Computed values

ordered Mg<sub>0.8</sub>Cd<sub>0.2</sub>O in I4/m, B<sub>Cd</sub>, 1 in 4 by r²SCAN+D3(BJ) → substitution energy 1.10 eV
SnSb<sub>2</sub>S<sub>2</sub>Te<sub>2</sub> in R-3m by PET-OMat-S (machine-learned potential) → K<sub>0</sub> 50 GPa
Sb<sub>4</sub>Se<sub>3</sub>SI<sub>4</sub> in Pm by DFT (r2SCAN) → calculated bandgap energy 1.34 eV
Al<sub>2</sub>GaN<sub>3</sub> in P3m1, V<sub>N</sub><sup>×</sup> (next to 1 Al and 3 Ga), 24-atom cell by hybrid DFT (HSE06) → calculated maximum bandgap in the neighbourhood of the Fermi energy 2.018 eV, calculated occupied-unoccupied gap 0.000 eV [experiment: Al2GaN3 (alloy, P63mc): band gap = 4.87 eV (film, optical transmittance and reflectance)]
In4GaSb2As3 in Cm by PET-OMat-S (machine-learned potential) → arithmetic mean of the Voigt and Reuss shear moduli 23.74 GPa, isotropic Young's modulus in the Voigt–Reuss–Hill (VRH) scheme 60.51 GPa, maximum zone-centre phonon frequency ω<sub>max</sub> of the modelled cell 222.6 cm^-1, enthalpy of mixing ΔH<sub>mix</sub> from the Imm2 end members In<sub>4</sub>GaSb<sub>5</sub> and In<sub>4</sub>GaAs<sub>5</sub> 6.552 meV atom⁻¹, polycrystalline Poisson's ratio ν (Hill average) 0.275, Vickers hardness (empirical model) 3.584 GPa
GeBi<sub>2</sub>Te<sub>4</sub> in R3m by rev-vdW-DF2 → volume per atom 32.6 Å^3/atom [experiment: GeBi2Te4 (R-3m): volume = 29.61 Å³/atom (diffraction)]
MoSeTe in P-3m1 by r²SCAN+D3(BJ) → hole conductivity effective mass (directional harmonic mean) 1.137 mₑ
β-GaSe in P6<sub>3</sub>/mmc, Cl<sub>Se</sub>, under +2.4% of biaxial strain in the (0001) plane, 1 in 16 by hybrid DFT (HSE06) → calculated maximum bandgap in the neighbourhood of the Fermi energy 0.744 eV, calculated occupied-unoccupied gap 0.000 eV [experiment: undoped GaSe (P63/mmc): band gap = 1.92 eV (powder, diffuse reflectance)]